{"formula": "Ge2PBr", "case": "2D sheet, +2% in-plane biaxial strain", "xc": "PET-OMAD-S (machine-learned potential)", "remark": "without LO-TO splitting", "ω_max(Γ) [cm-1]": 365}
{"formula": "ZnPbSSe", "sg": "R3m, No. 160", "xc": "DFT (PBE)", "remark": "without LO-TO splitting", "ω_max(Γ) [cm-1]": 298}
{"formula": "ordered W0.5Mo0.5Se2", "sg": "P-6m2, No. 187", "case": "under biaxial strain of +1.5% in the (0001) plane", "xc": "GFN1-xTB (tight binding)", "remark": "without LO-TO splitting", "ω_max(Γ) [cm-1]": 298}
{"formula": "CuAu-ordered In0.5Ga0.5Sb", "xc": "DFT (LDA)", "remark": "without LO-TO splitting", "ω_max(Γ) [cm-1]": 211}
{"formula": "Co2IrTi", "sg": "P4/mmm, No. 123", "xc": "DFT (LDA)", "remark": "without LO-TO splitting", "ω_max(Γ) [cm-1]": 275}
{"formula": "tetragonal TiBaO3", "xc": "DFT (PBE)", "remark": "without LO-TO splitting", "ω_max(Γ) [cm-1]": 572, "lab value": "highest zone-centre phonon = 515 cm⁻¹ (single crystal, Raman)"}
{"formula": "Ba3Cd3SiGe2", "sg": "R32", "xc": "SevenNet-0 (machine-learned potential)", "remark": "without LO-TO splitting", "ω_max(Γ) [cm-1]": 229}
{"formula": "LaZn", "sg": "Pm-3m", "xc": "DFT (LDA)", "remark": "without LO-TO splitting", "ω_max(Γ) [cm-1]": 119}
{"formula": "D019 AlTi3", "case": "[0001]–[1-100] shear strain: +3.6%", "xc": "DFT (LDA)", "remark": "without LO-TO splitting", "ω_max(Γ) [cm-1]": 331}
{"formula": "Ca2AsBr", "sg": "P3m1, No. 156", "case": "fixed Cd2AsBr cell", "xc": "PET-OMat-S (machine-learned potential)", "remark": "without LO-TO splitting", "ω_max(Γ) [cm-1]": 274}
{"formula": "ordered Sc0.75Al0.25N", "sg": "I4/mmm, No. 139", "case": "under biaxial strain of +0.5% in the (001) plane", "xc": "DFT (r2SCAN)", "remark": "without LO-TO splitting", "ω_max(Γ) [cm-1]": 621}
{"formula": "ordered Al0.5Ga0.5P", "sg": "P-4m2, No. 115", "case": "ε_[110] = -2.25%, uniaxial", "xc": "DFT (LDA)", "remark": "without LO-TO splitting", "ω_max(Γ) [cm-1]": 451}
{"formula": "HgZn5Se2Te4", "sg": "P3m1, No. 156", "xc": "DFT (PBE)", "remark": "without LO-TO splitting", "ω_max(Γ) [cm-1]": 217}
{"formula": "ordered In0.25Ga0.75Te", "sg": "P3m1, No. 156", "xc": "PET-MAD-S 1.6+D3(BJ) (machine-learned potential)", "remark": "without LO-TO splitting", "ω_max(Γ) [cm-1]": 290}
{"formula": "HfTi2SrO6", "sg": "P4/mmm, No. 123", "xc": "SevenNet-l3i5 (machine-learned potential)", "remark": "without LO-TO splitting", "ω_max(Γ) [cm-1]": 881}
{"formula": "black As", "case": "pressure: 0.5 GPa", "xc": "DFT (LDA)", "remark": "without LO-TO splitting", "ω_max(Γ) [cm-1]": 253, "lab value": "As (Cmce) at ambient pressure: highest zone-centre phonon = 254.5 cm⁻¹ (295 K, Raman)"}
{"formula": "NaHP2O6", "sg": "R32, No. 155", "xc": "MACE-MPA-0 (machine-learned potential)", "remark": "without LO-TO splitting", "ω_max(Γ) [cm-1]": 1201}
{"formula": "GaCuPt", "sg": "F-43m, No. 216", "xc": "MACE-MPA-0 (machine-learned potential)", "remark": "without LO-TO splitting", "ω_max(Γ) [cm-1]": 209}
{"formula": "VFeSi", "sg": "F-43m", "xc": "DFT (PBEsol)", "remark": "without LO-TO splitting", "ω_max(Γ) [cm-1]": 344}
{"formula": "ordered Si0.5Ge0.5", "sg": "P63/mmc, No. 194", "case": "ε_[11-20] = +2.4%, uniaxial", "xc": "Tersoff (force field)", "remark": "without LO-TO splitting", "ω_max(Γ) [cm-1]": 499, "lab value": "Si0.5Ge0.5 (diamond-type random alloy, Fd-3m): highest zone-centre phonon = 490 cm⁻¹ (film, 300 K, Raman scattering)"}
{"formula": "MgCs3Cl5", "sg": "I4/mcm, No. 140", "xc": "DFT (PBEsol)", "remark": "without LO-TO splitting", "ω_max(Γ) [cm-1]": 383}
{"formula": "ordered Ge0.75Si0.25", "sg": "P-4m2, No. 115", "case": "ε_[100] = +1.5%, uniaxial", "xc": "DFT (LDA)", "remark": "without LO-TO splitting", "ω_max(Γ) [cm-1]": 400}
{"formula": "GaInO3", "sg": "P63/mmc, No. 194", "xc": "DFT (PBE)", "remark": "without LO-TO splitting", "ω_max(Γ) [cm-1]": 626}
{"formula": "Li2Ta", "sg": "Cmmm, No. 65", "xc": "MACE-MPA-0 (machine-learned potential)", "remark": "without LO-TO splitting", "ω_max(Γ) [cm-1]": 361}